DFT results

| formula | space group | functional | atomic volume [A^3/atom] | expt. |
|---|---|---|---|---|
| GdNiGe | Pnma, orthorhombic | DFT (r2SCAN) | 18 | - |
| Pb₃LaO₄I | Cmcm, orthorhombic | HSE06+D3 | 21 | - |
| ThNH | F-43m | r²SCAN+rVV10 | 15 | - |
| ErThRh₂Ga₄ | Amm2, orthorhombic | DFT (r2SCAN) | 18 | - |
| YCuTe2 | Pnma | DFT (r2SCAN) | 28 | - |
| KLiO | Cmce, orthorhombic | DFT (r2SCAN) | 16 | - |
| K₃ScBr₆ | R3, rhombohedral | r²SCAN+rVV10 | 35 | - |
| Ca₃Au₄ | Pmma, orthorhombic | DFT-PBE | 25 | - |
| bromargyrite (AgBr) | - | DFT (r2SCAN) | 24 | volume 24.07 Å³/atom (diffraction) |
| LuMoRu₂ | Fm3̄m, cubic | r²SCAN+rVV10 | 16 | - |
| Sm₂Bi₄O₉ | Ibam, orthorhombic | DFT (LDA) | 16 | - |
| CsSn2BrCl4 | I4/mcm | r²SCAN+rVV10 | 32 | - |
| LaThB₂C₂ | P2₁/m, monoclinic | DFT (r2SCAN) | 16 | - |
| Cs₃BaH₅ | P3̄m1, trigonal | DFT (LDA) | 24 | - |
| HgZnGeS₄ | I4̄, tetragonal | r²SCAN+rVV10 | 22 | - |
| Li₂PbF₆ | P4₂/mnm, tetragonal | r²SCAN+rVV10 | 12 | - |
| HgPd₃Te₂ | P3̄m1, trigonal | r²SCAN+rVV10 | 22 | - |
| LaPd₂GeP | P4/mmm, tetragonal | DFT (r2SCAN) | 19 | - |
| SrCaZnF₆ | Cmcm, orthorhombic | DFT (r2SCAN) | 14 | - |
| NaGaSnS₄ | I4̄, tetragonal | DFT (r2SCAN) | 26 | - |
| Ir₄Hg₂B₃ | Amm2, orthorhombic | r²SCAN+rVV10 | 13 | - |
| Cd3O2Cl2 | P21/c | DFT (r2SCAN) | 19 | - |
| Pt2AuBi6 | Cm | r²SCAN+rVV10 | 26 | - |
| NiHf₂S₆ | P3̄m1, trigonal | r²SCAN+rVV10 | 20 | - |
| SrAl6 | P42/mnm | DFT-PBEsol | 20 | - |
| WC-type ZrS | - | DFT (r2SCAN) | 18 | ZrS (P4/nmm): volume 19.88 Å³/atom (diffraction) |
| AgPaTe₃ | Cmcm, orthorhombic | r²SCANh | 30 | - |
| Rb₄CdO₃ | C2/m, monoclinic | DFT (r2SCAN) | 24 | - |
| TbScBr₂Cl₄ | P4₂nm, tetragonal | r²SCAN+rVV10 | 28 | - |
| Zn₃(AsO₄)₂ | P2₁/c, monoclinic | DFT (r2SCAN) | 13 | volume 13.25 Å³/atom (diffraction) |
| KLaO₂ | R3̄m, rhombohedral | DFT (r2SCAN) | 19 | volume 18.49 Å³/atom (diffraction) |
| orthorhombic ZnGeN2 | Pna21 | HSE06+D3 | 11 | volume 11.40 Å³/atom (diffraction) |